Calculated properties

Q: What does vdW-DF-cx give for Al2GaSc3N6 (Amm2) ((100) biaxial strain, ε = +2.4%)?
A: The theoretical smallest direct gap is 1.394 eV.

Q: What does DFT (PBEsol) give for layered perovskite Sr2RuO4 (I4/mmm) (-1.5% biaxial strain in the (001) plane)?
A: The volume is 13.0 Å³ per atom.
In the lab, unstrained Sr2RuO4 (I4/mmm) shows a volume of 13.60 Å³/atom (diffraction).

Task: estimate the RPBE result for Ca6O4SeS (P-3m1).
Answer: hole mass (harmonic mean over directions) 0.582 m_e

Task: estimate the rigid-ion Morse (force field) result for orthorhombic strontium zirconium trioxide (Pnma) (+0.75% uniaxial deformation along [010]).
Answer: volume 14.1 Å³ per atom
Measurements on unstrained SrZrO3 (Pnma) find a volume of 13.79 Å³/atom (diffraction).

Q: What does DFT (PBE) give for In2GaAl2Sb5 (R3m) (+0.5% uniaxial strain along [1-100])?
A: The mean transverse strain is -0.138 %.

Task: estimate the HSE06@PBE result for InGaP2 (P3m1) (-2.4% biaxial strain in the (0001) plane).
Answer: theoretical smallest direct gap 1.568 eV
Experiment gives unstrained Ga0.5In0.5P (alloy, F-43m) a band gap of 1.98 eV.

Q: What does DFT (PBEsol) give for Nb (Im-3m)?
A: The density of states within about 0.2 eV of the Fermi level is 1.467 states/eV per atom and the mean Fermi velocity is 5.761 10⁵ m/s.

Task: estimate the PET-MAD-S 1.6 (machine-learned potential) result for WNb2Ge6 (C222).
Answer: volume 15.7 Å³ per atom

Q: What does DFT (PBEsol) give for calcite calcium carbonate?
A: The theoretical band gap is 5.00 eV.

Q: What does SCAN give for In5AlAs6 (Cm) (-1% uniaxial deformation along [010])?
A: The theoretical smallest direct gap is 0.287 eV.

Q: What does DFT (PBEsol) give for Ga3InSb2N6 (P3m1)?
A: The density is 6.534 g/cm³, the mean distance to the nearest neighbour is 2.050 Å, the lattice constant a is 3.274 Å, the lattice constant c is 17.83 Å and the mean distance from the Sb site to its 4 nearest neighbours is 2.262 Å.

Task: estimate the DFT (r2SCAN) result for Au3Ir3Mn2 (P-4m2).
Answer: density of states within about 0.2 eV of the Fermi level 0.723 states/eV per atom, spin polarisation near the Fermi level 36.58 % and largest spin moment on one atom 3.982 μB